First-principles data

- Cd3S2Se (space group Imm2): PET-OMAD-S (machine-learned potential) V/N 25.8 A^3/atom
- Sc2O3 (space group R-3c): rigid-ion Morse (force field) V/N 11.7 A^3/atom; vs lab value: Sc2O3 (Ia-3): volume 11.89 Å³/atom (296 K, diffraction)
- orthorhombic CuCoSi₂ (space group Pmn2₁): PET-OMat-S (machine-learned potential) (remark: doubtful: it relaxed to a cell whose proportions differ from the given one's by over 8%) V/N 12.5 A^3/atom
- zinc-blende AlAs (space group F-43m): DFT (LDA) V/N 22.3 A^3/atom; vs lab value: volume 22.67 Å³/atom (diffraction)
- monoclinic GaIn₃Hg₂Se₈ (space group C2): DFT-r2SCAN V/N 28.8 A^3/atom
- orthorhombic NiPtGe₂ (space group Pmn2₁): PET-OMat-S (machine-learned potential) V/N 15.5 A^3/atom
- SrCu2O3 (space group Pmmn): DFT-PBEsol V/N 13.1 A^3/atom
- hexagonal MoNbAs₂ (space group P-6m2): SevenNet-l3i5 (machine-learned potential) V/N 17.3 A^3/atom
- ZrO2 (space group P42/nmc): DFT-PBEsol V/N 11.1 A^3/atom; vs lab value: volume 11.13 Å³/atom (diffraction)
- Sn2SSe3 (space group Pm): MACE-MPA-0+D3(BJ) (machine-learned potential) V/N 24.8 A^3/atom
- β-GaAlO₃ (space group C2/m): AM05 V/N 10.2 A^3/atom
- Sr2TiSnO6 (space group I4/m): DFT-r2SCAN V/N 12.6 A^3/atom